Simulation summary

Calculations on InScO3 in Cm, #8 with LDA yield a harmonic average of the effective mass of holes over crystal directions of 2.864 m_0. Calculations on 2H-tungsten(IV) selenide (+4.5% shear, axes [1-100] and [0001]) with r2SCAN (remark: doubtful) yield an electron band mass of 0.45 m_0. Calculations on delta-TiCu in P4/mmm (+3.6% uniaxial strain along [100]) with PET-OMat-S (machine-learned potential) yield an energy relative to the unstrained structure of -3.169 meV per atom and an applied uniaxial stress (σ > 0 for tension) of -0.537 GPa. With revPBE+D3(BJ), we obtain for InAlO3 in R32 (-0.5% biaxial strain in the (0001) plane) a volume of 11 Å3/atom. With MACE-MPA-0 (machine-learned potential), we obtain for ordered Mg0.5Zn0.5O in Pmn21, #31 a heat of formation of -2.2 eV/atom. With PET-OMAD-S (machine-learned potential), we obtain for HfZr2N3 in P-6m2 (+0.5% biaxial strain in the (0001) plane) an energy relative to the unstrained structure of 0.940 meV per atom and an avg. in-plane stress (+ = tension) of 2.566 GPa. Calculations on MnWO4 in P2/c (spins ferromagnetic) with LDA yield a net spin moment of 0.8 Bohr magnetons per atom. Calculations on CoTi in Pm-3m (on the lattice of CoFe) with EAM (force field) yield an arithmetic mean of the Voigt and Reuss shear moduli of 88.15 GPa, a Hill Young's modulus E_H of 243.9 GPa, an elastic constant C11 of 382.4 GPa, an elastic constant C12 of 332.0 GPa, an elastic constant C44 of 189.4 GPa and a Poisson's ratio (Voigt–Reuss–Hill average) of 0.384. Experimentally, unstrained CoTi (Pm-3m) has a shear modulus of 54 GPa, a Young's modulus of 143 GPa, a C11 of 203 GPa (rectangular parallelepiped resonance), a C12 of 129 GPa (rectangular parallelepiped resonance) and a C44 of 68 GPa (rectangular parallelepiped resonance). Calculations on GaAl2 in P-3m1, #164 (+3% strain applied along the [0001] axis) with PBE yield a softest optical mode frequency at q = 0 (negative if unstable) of 54.91 cm⁻¹. With PET-MAD-S 1.6 (machine-learned potential), we obtain for CuIn5Se8 in P-42m a volume of 28 Å3/atom. With PBE, we obtain for B2 cobalt monoaluminide (at a pressure of 3 GPa) a volume of 11 Å3/atom. Calculations on Cs2CuPBr6 in P4/mmm with SevenNet-l3i5 (machine-learned potential) yield an arithmetic mean of the Voigt and Reuss shear moduli of 13.96 GPa, a Hill Young's modulus E_H of 34.82 GPa, an elastic constant C11 of 55.11 GPa, an elastic constant C12 of 15.99 GPa, an elastic constant C13 of 11.80 GPa and an elastic constant C33 of 28.64 GPa. With PBE, we obtain for CsCl-type ruthenium monosilicide in Pm-3m, #221 (ε = -3% along [110], all other strain components zero) (remark: without LO-TO splitting) a highest-frequency Γ mode without LO–TO splitting of 283 cm⁻¹. Calculations on ordered Ge0.5Si0.5S2 in I-4, #82 (+2% isotropic strain within the (001) plane) with PBEsol yield a volume of 23 Å3/atom. Calculations on hexagonal close-packed elemental tantalum with PBE yield a density of states N(E) averaged over approximately E_F ± 0.2 eV of 1.274 states/eV per atom and a ⟨v_F⟩ of 4.972 10⁵ m/s. Calculations on AlB2As3 in P-3m1, #164 with r2SCAN+D4 yield a density of states N(E) averaged over approximately E_F ± 0.4 eV of 0.326 states/eV per atom. With PBE, we obtain for wurtzite aluminium antimonide (+2% isotropic strain within the (10-10) plane) (remark: doubtful) a static k value of 14. In the lab, unstrained AlSb (F-43m) shows a static permittivity of 11.21 (300 K, from infrared measurement). Calculations on Cu3Au-type Pt3In (+1.6% isotropic strain within the (111) plane) with r2SCAN (remark: doubtful: it includes the strain energy of another functional's geometry) yield an energy relative to the unstrained structure of 1.192 meV per atom. With PW91, we obtain for KLaTi2O6 in Amm2, #38 (+2% strain applied along the [100] axis) a computed VBM–CBM gap of 1.9 eV. Calculations on ordered In0.5Al0.5N in Cm, #8 (-3% strain applied along the [100] axis) with LDA yield a computed direct band gap of 1.273 eV. Experimentally, In0.5Al0.5N (alloy, wurtzite, P63mc) has an optical gap of 2.56 eV (film, sputtered on sapphire, degenerate n-type 10^20-10^21 cm-3, Burstein-Moss shifted). With PBE, we obtain for indium mononitride (+1.2% isotropic strain within the (0001) plane) (remark: without LO-TO splitting) a highest-frequency Γ mode without LO–TO splitting of 528 cm⁻¹. Measurements on InN (F-43m) find a highest zone-centre phonon of 457 cm⁻¹ (film, Raman scattering). With mBJ, we obtain for LiMg6GaO8 in P4/mmm, #123 an electron band mass of 0.54 m_0. With PBE, we obtain for CuAu-ordered GaP0.5As0.5 a volume of 23 Å3/atom. Calculations on a 2D slab of HfSSe (biaxially strained in plane by +2.4%) with PBEsol (remark: doubtful) yield a VBM depth below vacuum of 6.0 eV. With LDA, we obtain for a sheet of CuPbO2 a density of states N(E) averaged over approximately E_F ± 0.2 eV of 0.219 states/eV per atom. Calculations on HfCoB2 in I-4m2, #119 with SevenNet-l3i5 (machine-learned potential) (remark: doubtful: it relaxed to a cell whose proportions differ from the given one's by over 8%) yield an elastic constant C44 of 74.01 GPa. Calculations on Bi3SbSTe5 in P1, #1 with r2SCAN+D3(BJ) yield an electron band mass of 0.16 m_0. With optB86b-vdW, we obtain for beta-trigermanium tetranitride (P63 starting geometry) (remark: doubtful: it includes the strain energy of another functional's geometry) a structural energy difference relative to the I-43d form of -30.50 meV per atom. With PBE+D3(BJ), we obtain for LiPO2H2 in C2/m a heat of formation of -1.4 eV/atom. Calculations on B2NAs in C2/m, #12 with vdW-DF-cx yield a computed VBM–CBM gap of 0.0 eV. Calculations on TaRu3 in Pm-3m, #221 with PBE yield a heat of formation of -0.2 eV/atom. Calculations on CdBiS2Cl in Pnma, #62 (-2% isotropic strain within the (100) plane) with PBEsol yield a largest Cl–ligand distance in the first coordination shell of 2.650 Å and an ε_⊥ (normal to the (100) plane) of 2.442 %.